L12 Pt$_{3}$Ni in Pm$\bar{3}$m
functional: r2SCAN
largest atomic moment: 1.08 μB
magnetisation: 0.00 T
size of the spin polarisation at Fermi level: 0.00 %
lead of parallel spins over the best other order: -24 meV per magnetic atom

Cu$_{3}$SiO$_{4}$ in I$\bar{4}$2m
functional: r2SCAN
remark: the magnetic order is undecided
largest atomic moment: 0.35 μB
magnetisation: 0.13 T
size of the spin polarisation at Fermi level: 100 %
lead of parallel spins over the best other order: 3 meV per magnetic atom

FeW$_{2}$B$_{2}$ in P4/mbm
functional: r2SCAN
largest atomic moment: 2.38 μB
magnetisation: 0.00 T
size of the spin polarisation at Fermi level: 0.00 %
lead of parallel spins over the best other order: -65 meV per magnetic atom

Mn$_{6}$Li$_{5}$O$_{12}$ in P1
functional: HSE06
largest atomic moment: 3.27 μB
magnetisation: 0.00 T
lead of parallel spins over the best other order: -50 meV per magnetic atom

Co$_{2}$La$_{2}$O$_{3}$Te$_{2}$ in I4/mmm
functional: r2SCAN
largest atomic moment: 2.34 μB
magnetisation: 0.00 T
lead of parallel spins over the best other order: -37 meV per magnetic atom

Nb$_{2}$ZrO$_{6}$ in P4$_{2}$/mnm
functional: r2SCAN
largest atomic moment: 0.48 μB
magnetisation: 0.21 T
size of the spin polarisation at Fermi level: 98 %
lead of parallel spins over the best other order: 34.9 meV per magnetic atom

V$_{3}$Se$_{4}$ in C2/m
functional: r²SCAN+rVV10
largest atomic moment: 1.97 μB
magnetisation: 0.00 T
size of the spin polarisation at Fermi level: 0.00 %
lead of parallel spins over the best other order: -60 meV per magnetic atom

antiperovskite Ce3AlN in Pm-3m
functional: r2SCAN
remark: the magnetic order is undecided
largest atomic moment: 0.79 μB
magnetisation: 0.00 T
size of the spin polarisation at Fermi level: 0.00 %
lead of parallel spins over the best other order: 0.0 meV per magnetic atom

CoBa$_{2}$O$_{4}$ in Pnma
functional: r²SCAN+U
largest atomic moment: 2.94 μB
magnetisation: 0.00 T
lead of parallel spins over the best other order: -15 meV per magnetic atom
experiment: CoBa2O4 (monoclinic, P21/c): ordered moment 2.69 μB (single crystal, for Co, 5 K, single-crystal neutron diffraction)

Mo$_{2}$MgLa$_{4}$O$_{12}$ in P$\bar{1}$
functional: r²SCAN+U
largest atomic moment: 0.49 μB
magnetisation: 0.00 T
lead of parallel spins over the best other order: -1 meV per magnetic atom

CdCrO$_{5}$As in C2/c
functional: r²SCAN+U
largest atomic moment: 2.33 μB
magnetisation: 0.00 T
lead of parallel spins over the best other order: -25 meV per magnetic atom

Sn$_{2}$MnLu in Pbam
functional: r2SCAN
remark: the magnetic order is undecided
largest atomic moment: 3.76 μB
magnetisation: 0.00 T
size of the spin polarisation at Fermi level: 0.00 %
lead of parallel spins over the best other order: -2 meV per magnetic atom